Computed values

AM05 predicts that perovskite LaNiO3 in R-3c has an average volume per atom of 11.0 Å³ per atom. Experiment gives it a volume of 11.30 Å³/atom (diffraction).
r²SCAN predicts that ZrSn3Se8 in R-3m (with the lattice vectors of ZrSn3S8) (remark: doubtful) has a N(E) within ~0.4 eV of E_F of 0.136 states/eV per atom.
PET-OMat-S+D3(BJ) (machine-learned potential) gives Zn2SSe in P-4m2 (+2.4% biaxial strain in the (110) plane, other dimensions held) (remark: without LO-TO splitting) a highest optical phonon frequency at Γ of 268 cm-1.
GGA-PBEsol predicts that Nb4MoN5 in R-3m (at 20 GPa) has a lattice constant a of 3.043 Å, a lattice parameter c of 36.81 Å, a density of 9.069 g cm⁻³, a mean NN distance of 2.138 Å, a smallest first-neighbour distance of nitrogen of 2.124 Å and a longest N–X distance (X = first-shell neighbor) of 2.160 Å.